| formula | symmetry | system | expt. | functional | remark | result |
|---|---|---|---|---|---|---|
| TeSe2 | - | sheet | - | r2SCAN meta-GGA | - | ionisation energy 5.46 eV |
| Au2Ga2Sn | No. 194 | Si(Ga) defect, 1 in every 12 substituted | - | TM | doubtful: it includes the strain energy of another functional's geometry | energy of substitution 0.58 eV |
| FeGaMn2(1 1 0) slab | No. 225 | 4.1-Å-thick slab | - | SOGGA | doubtful: it includes the strain energy of another functional's geometry | surface energy 2.39 J/m² |
| Ba2O6TiZr | No. 225 | - | Ba2O6TiZr (alloy, Pm-3m): band gap 3.3 eV (diffuse reflectance) | HISS | - | calculated largest energy gap near the Fermi level 4.669 eV; calculated energy gap between occupied and unoccupied states 4.669 eV |
| AgAuK2S2(0 1 0) slab | No. 12 | 12.6-Å-thick slab | - | r2SCAN meta-GGA | - | CBM depth below vacuum 2.29 eV |
| Mo2S8TiV | No. 156 | P(S) defect (site 2 of 8), 1 in every 24 substituted | - | r2SCAN+D3(BJ) | - | energy of substitution 2.24 eV |
| CoGaMn2 | No. 216 | vanadium dopant on a cobalt site, 1 in every 8 substituted | - | r2SCAN meta-GGA | doubtful: the average over energy may be far from the value at the Fermi level itself, and can even change the other way | density of states N(E) averaged over approximately EF ± 0.4 eV 0.431 states/eV per atom; spin polarization near the Fermi level 2.29 % |
| Ta2W | I4/mmm | (001) surface, 9.8 Å film | - | r2SCAN meta-GGA | - | surface energy 2.88 J/m² |